DFT results

Ca2AsCl (space group R-3m) was studied in PBEsol+D3, where its bulk modulus equals 39 GPa.

Within DFT-LDA, epsilon-HfH2 (space group I4/mmm) is found to have a bulk modulus of 164 GPa.

Within DFT (PBEsol), antifluorite potassium sulphide is found to have a bulk modulus of 20 GPa.

Ru4TiAl3 (space group Im-3m) was studied in DFT (PBEsol), where its bulk modulus equals 224 GPa.

Within DFT (PBEsol), ordered Cd₀.₅Zn₀.₅Se (space group R3m, rhombohedral) is found to have a bulk modulus of 57 GPa.

Within DFT (PBEsol), B3SbAs2 (space group Imm2) is found to have a bulk modulus of 127 GPa.

BeZnTe₂ (space group P4̄m2, tetragonal) was studied in PET-OMAD-S (machine-learned potential), where its bulk modulus equals 53 GPa.

Within PET-OMAD-S (machine-learned potential), YLuP₂O₈ (space group I4̄m2, tetragonal) is found to have a bulk modulus of 137 GPa.

Within r2SCAN meta-GGA, ScP (space group Fm-3m) (on the lattice of ScAs) is found to have a bulk modulus of 72 GPa.

Within DFT (PBEsol), wurtzite ZnS (space group P63mc) (+2.4% uniaxial strain along [0001]) is found to have a bulk modulus of 74 GPa. When unstrained ZnS (P63mc) is measured, the bulk modulus is 76 GPa (single crystal).

Within DFT (PBEsol), LiCu₂Al (space group Fm3̄m, cubic) is found to have a bulk modulus of 102 GPa.

Ni₃RhAl₄ (space group Im3̄m, cubic) was studied in DFT (PBE), where its bulk modulus equals 166 GPa.

Within PBEsol+D3, delafossite CuAlO2 (space group R-3m) is found to have a bulk modulus of 186 GPa. In experiments on it, the bulk modulus is 200 GPa (high-pressure X-ray diffraction).

Within PET-OMAD-S (machine-learned potential), ScInGaN₃ (space group P3m1, trigonal) is found to have a bulk modulus of 194 GPa.

ordered In₀.₅Al₀.₅N (space group R3̄m, rhombohedral) (biaxially strained by +2% in the (0001) plane) was studied in DFT (PBEsol), where its bulk modulus equals 186 GPa.

Nb2W2C3 (space group I4/mmm) was studied in DFT (PBEsol), where its bulk modulus equals 306 GPa.

Within DFT (PBEsol), thallium bismuth telluride (TlBiTe₂) (space group C2/m, monoclinic) is found to have a bulk modulus of 35 GPa.

zinc-blende cadmium telluride (space group F4̄3m, cubic) was studied in DFT (PBEsol), where its bulk modulus equals 41 GPa. Measurements on it find a bulk modulus of 42.4 GPa.

Within PET-OMAD-S (machine-learned potential), CuPt-type In₀.₅Al₀.₅P is found to have a bulk modulus of 73 GPa.

PdCuSnSb (space group P3m1, trigonal) was studied in r2SCAN meta-GGA, where its bulk modulus equals 101 GPa.

γ-titanium aluminide was studied in PET-OMAD-S (machine-learned potential), where its bulk modulus equals 107 GPa. As measured, TiAl (γ, P4/mmm) has a bulk modulus of 110 GPa (298 K).

Within PET-OMAD-S (machine-learned potential), CsCl-type RuTi is found to have a bulk modulus of 206 GPa.

Within DFT (PBE), RePt (space group Pmma, orthorhombic) is found to have a bulk modulus of 316 GPa.

Within DFT (PBEsol), MoTaNbC₃ (space group I4mm, tetragonal) is found to have a bulk modulus of 337 GPa.

HfZr₂N₃ (space group I4/mmm, tetragonal) was studied in r2SCAN meta-GGA, where its bulk modulus equals 266 GPa.

ZrTaCu₂ (space group P6̄m2, hexagonal) was studied in PET-OMAD-S (machine-learned potential), where its bulk modulus equals 134 GPa.

Within DFT-LDA, InAl₂P₂As (space group I4̄m2, tetragonal) is found to have a bulk modulus of 79 GPa.

silver indium telluride chalcopyrite was studied in DFT (PBEsol), where its bulk modulus equals 44 GPa. Measurements on it find a bulk modulus of 29.6 GPa (chalcopyrite).

Within DFT-LDA, rock-salt lead(II) selenide is found to have a bulk modulus of 59 GPa. Measurements on it find a bulk modulus of 47.7 GPa (cubic, from single-crystal elastic constants).

β-lithium antimonide (under 1.5 GPa) was studied in DFT (PBEsol), where its bulk modulus equals 40 GPa.

Within DFT (PBEsol), tungsten (W) (space group Im3̄m, cubic) is found to have a bulk modulus of 326 GPa. Experimentally, it has a bulk modulus of 323.2 GPa (bcc).

L12 ScPd₃ was studied in DFT (PBEsol), where its bulk modulus equals 169 GPa.